Calculated properties

HfSiC2 (space group P63mc)
functional: r2SCAN
εs: 17

ordered W0.5Mo0.5N (space group P-3m1), +3% uniaxial strain along [0001]
functional: PBE
mean transverse strain ε_trans: -0.702 %

BaSrTi2O6 (space group P4/mmm)
functional: GLLB-SC
calculated minimum direct band gap: 4.026 eV
experiment: BaSrTi2O6 (alloy, Pm-3m): smallest direct gap 3.96 eV (film, optical transmittance)

Li2Cd2NAs (space group R3m)
functional: PBEsol
unit-cell parameter a: 4.133 Å
c: 19.77 Å
mass per unit volume: 5.580 g/cm^3
average nearest-neighbor distance ⟨dNN⟩: 2.336 Å
shortest N nearest-neighbour distance: 2.090 Å
longest center-to-vertex distance in the N coordination polyhedron: 2.485 Å